Computed values

GGA-PBEsol predicts that Mg2 Pd1 Zn1 [P4/mmm] (remark: without LO-TO splitting) has a maximum zone-center phonon frequency (no LO-TO splitting) of 297 1/cm.
GGA-PBE predicts that gamma-silicon nitride ((001) in-plane biaxial strain of +1%) (remark: without LO-TO splitting) has a maximum zone-center phonon frequency (no LO-TO splitting) of 919 1/cm. In the lab, unstrained Si3N4 (beta, P63/m) shows a highest zone-centre phonon of 1045 cm⁻¹ (ceramic, 300 K, micro-Raman).
GGA-PBEsol gives Al4SbP3 [P-43m] (+2% uniaxial strain along [001], other dimensions held) (remark: without LO-TO splitting) a maximum zone-center phonon frequency (no LO-TO splitting) of 395 1/cm.
PET-OMAD-S+D3(BJ) (machine-learned potential) gives ordered AlP0.5Sb0.5 [P3m1] (uniaxial [11-20] strain of -1%) (remark: without LO-TO splitting) a maximum zone-center phonon frequency (no LO-TO splitting) of 417 1/cm.
MACE-MPA-0 (machine-learned potential) gives Sc2Al5BN8 [P3m1] (remark: without LO-TO splitting) a maximum zone-center phonon frequency (no LO-TO splitting) of 1058 1/cm.
PET-MAD-S 1.6 (machine-learned potential) predicts that Mo1 O6 Te1 [Cmcm] (remark: without LO-TO splitting) has a maximum zone-center phonon frequency (no LO-TO splitting) of 1008 1/cm.
PET-OMat-S (machine-learned potential) gives B4 Co3 Fe1 [Pm] (remark: without LO-TO splitting) a maximum zone-center phonon frequency (no LO-TO splitting) of 686 1/cm.
DFT-LDA predicts that rock-salt indium arsenide ((111) in-plane biaxial strain of +0.8%) (remark: without LO-TO splitting) has a maximum zone-center phonon frequency (no LO-TO splitting) of 125 1/cm. Measurements on unstrained InAs (zinc blende, F-43m) find a highest zone-centre phonon of 218.7 cm⁻¹ (300 K, micro-Raman backscattering).
Stillinger-Weber (force field) predicts that zinc-blende HgSe [F-43m] (-2.4% biaxial strain in the (111) plane) (remark: without LO-TO splitting) has a maximum zone-center phonon frequency (no LO-TO splitting) of 223 1/cm. As measured, unstrained HgSe (F-43m) has a highest zone-centre phonon of 133 cm⁻¹ (90 K, Raman scattering).
GGA-PBE gives cubic strontium stannate (uniaxial [001] strain of -1%) (remark: without LO-TO splitting) a maximum zone-center phonon frequency (no LO-TO splitting) of 690 1/cm.
DFT-LDA gives CdCl2 (cadmium chloride) [R-3m] (remark: without LO-TO splitting) a maximum zone-center phonon frequency (no LO-TO splitting) of 233 1/cm.
GGA-PBE predicts that ZB indium phosphide (+1% (001) biaxial strain, out-of-plane dimension fixed) (remark: without LO-TO splitting) has a maximum zone-center phonon frequency (no LO-TO splitting) of 276 1/cm. As measured, InP (F-43m) has a highest zone-centre phonon of 304 cm⁻¹ (at room temperature, by Raman scattering, on a single crystal).
r²SCAN gives C2 Hf1 Ta1 [P4/mmm] (remark: without LO-TO splitting) a maximum zone-center phonon frequency (no LO-TO splitting) of 638 1/cm.
GGA-PBE predicts that Al2 As1 B2 Sb3 [R3m] (remark: without LO-TO splitting) has a maximum zone-center phonon frequency (no LO-TO splitting) of 567 1/cm.
r²SCAN predicts that MgHgS2 [R3m] (+3% biaxial strain in the (0001) plane) (remark: without LO-TO splitting) has a maximum zone-center phonon frequency (no LO-TO splitting) of 326 1/cm.
DFT-LDA gives Cs1 S2 [I4/mmm] (remark: without LO-TO splitting) a maximum zone-center phonon frequency (no LO-TO splitting) of 602 1/cm.
GGA-PBEsol predicts that GeO2 (germanium dioxide) [P6222] (in the unit cell of TiO2) (remark: without LO-TO splitting) has a maximum zone-center phonon frequency (no LO-TO splitting) of 827 1/cm. Experimentally, unstrained GeO2 (rutile-type, P42/mnm) has a highest zone-centre phonon of 873 cm⁻¹ (300 K, micro-Raman spectroscopy).
rigid-ion Morse (force field) predicts that O6 Sc2 Sr1 Zr1 [R32] (remark: without LO-TO splitting) has a maximum zone-center phonon frequency (no LO-TO splitting) of 843 1/cm.
LDA+U gives ferroselite (iron diselenide) (+2% (010) biaxial strain, out-of-plane dimension fixed) (remark: without LO-TO splitting) a maximum zone-center phonon frequency (no LO-TO splitting) of 330 1/cm.
GGA-PBE gives Ag1 Sn1 [Pmmn] (remark: without LO-TO splitting) a maximum zone-center phonon frequency (no LO-TO splitting) of 119 1/cm.
GGA-PBEsol gives Al1 C1 Hf3 [Pm-3m] (remark: without LO-TO splitting) a maximum zone-center phonon frequency (no LO-TO splitting) of 635 1/cm.
SevenNet-0 (machine-learned potential) gives ScAlO3 (scandium aluminate) [R3c] (+3% (0001) biaxial strain, out-of-plane dimension fixed) (remark: without LO-TO splitting) a maximum zone-center phonon frequency (no LO-TO splitting) of 637 1/cm.
MACE-MPA-0 (machine-learned potential) gives KBiO3 [Pm-3m] (on the lattice of KNbO3) (remark: without LO-TO splitting) a maximum zone-center phonon frequency (no LO-TO splitting) of 741 1/cm.
MACE-MPA-0 (machine-learned potential) predicts that FeSi-type cobalt monosilicide (remark: without LO-TO splitting) has a maximum zone-center phonon frequency (no LO-TO splitting) of 413 1/cm. When CoSi (P213) is measured, the highest zone-centre phonon is 420 cm⁻¹ (single crystal, infrared reflectivity).
PBEsol+D3 gives half-Heusler lithium zinc nitride (remark: without LO-TO splitting) a maximum zone-center phonon frequency (no LO-TO splitting) of 492 1/cm.
GGA-PBEsol gives O6 Sn1 Sr2 Zr1 [I4/m] (in the unit cell of Sr2SnTiO6) (remark: without LO-TO splitting) a maximum zone-center phonon frequency (no LO-TO splitting) of 866 1/cm.
PET-OMAD-S (machine-learned potential) predicts that Fe1 S1 Se1 [Pmn21] ((100) in-plane biaxial strain of +1.2%) (remark: without LO-TO splitting) has a maximum zone-center phonon frequency (no LO-TO splitting) of 382 1/cm.
PET-OMat-S (machine-learned potential) predicts that Nb1 O4 Ru1 [Cmmm] (remark: without LO-TO splitting) has a maximum zone-center phonon frequency (no LO-TO splitting) of 644 1/cm.
PET-OMat-S (machine-learned potential) predicts that LaO (lanthanum monoxide) [Fm-3m] (in the unit cell of CeO) (remark: without LO-TO splitting) has a maximum zone-center phonon frequency (no LO-TO splitting) of 372 1/cm.
PBE+D3(BJ) gives O4 Sn3 Zn1 [I4mm] (remark: without LO-TO splitting) a maximum zone-center phonon frequency (no LO-TO splitting) of 551 1/cm.
GGA-PBEsol gives AuCd [Pm-3m] (on the lattice of AuZn) (remark: without LO-TO splitting) a maximum zone-center phonon frequency (no LO-TO splitting) of 195 1/cm.
Stillinger-Weber (force field) predicts that ordered Hg0.5Zn0.5S [P3m1] (uniaxial [11-20] strain of +3%) (remark: without LO-TO splitting) has a maximum zone-center phonon frequency (no LO-TO splitting) of 448 1/cm.